Computed values

TaTiW2 in No. 123 / DFT (PBEsol) / elastic constant C13 193.6 GPa / elastic constant C33 320.4 GPa / elastic constant C44 67.07 GPa / Drude plasma energy (mean over directions) 8.031 eV / Drude plasma energy (in the basal plane) 7.941 eV / Drude plasma energy (along c) 8.210 eV
alpha-PbO2-type tin dioxide / SevenNet-l3i5 (machine-learned potential) / volume 12.4 Å³ per atom; vs expt.: SnO2 (P42/mnm): volume 11.92 Å³/atom (diffraction)
inverse spinel magnesium gallate in No. 74 / GLLB-SC / hole mass (harmonic mean over directions) 1.048 m_e
scandium aluminate in No. 155 / r2SCAN meta-GGA / electron effective mass 2.01 electron masses
Zr4NbO10 in Immm / r2SCAN meta-GGA / density 6.307 g/cm³ / mean distance to the nearest neighbour 2.184 Å / lattice constant a 3.584 Å / lattice constant b 5.058 Å / lattice constant c 17.94 Å / mean distance from the Nb site to its 8 nearest neighbours 2.170 Å
Bi2SeTe2, sheet / DFT (PBEsol) / formation energy -0.33 eV per atom
AsMgNa in No. 129 / DFT-LDA / volume 22.1 Å³ per atom; vs expt.: volume 23.26 Å³/atom (diffraction)
Ag4BaO4Sr in No. 5, on the lattice of SrAg4PbO4 / DFT (PBE) / mean distance to the nearest neighbour 2.135 Å / mean distance from the Ba site to its 4 nearest neighbours 2.564 Å
zinc-blende CuCl in F-43m, +4.5% uniaxial strain along [110] / r2SCAN meta-GGA / volume 19.4 Å³ per atom; vs expt.: unstrained CuCl (F-43m): volume 19.90 Å³/atom (diffraction)
β-gallium(III) oxide in No. 12 / HSEsol / theoretical band gap 3.69 eV; vs expt.: band gap 4.7 eV (approximate value)
AgCu3OS in No. 160 / DFT (PBE) / formation energy -0.25 eV per atom
AlBGaN3 in No. 156 / PET-OMAD-S (machine-learned potential) / elastic constant C44 104.3 GPa / Poisson's ratio (Hill average) 0.308 / Vickers hardness (empirical estimate) 14.76 GPa / longitudinal speed of sound in a polycrystal 8.871 km/s / transverse speed of sound in a polycrystal 4.676 km/s / elastic Debye temperature 741.3 K
macedonite (PTO) / DFT (PBEsol) / volume 12.6 Å³ per atom; vs expt.: volume 12.68 Å³/atom (298 K, diffraction)
CdHgS4Zn2 in No. 156 / r2SCAN meta-GGA (remark: without LO-TO splitting) / highest zone-center phonon 336 cm⁻¹
CoNiSi4 in No. 12, -1.5% uniaxial strain along [001] / DFT (PBEsol) / theoretical band gap 0.00 eV
HfO8Ti2Zr in No. 89 / SCAN / electron effective mass 3.27 electron masses